With GGA-PBE, we obtain for TiO2 in Pca21 (on the lattice of HfO2) a calculated band gap of 1.94 eV. When unstrained TiO2 (anatase, I41/amd) is measured, the band gap is 3.2 eV.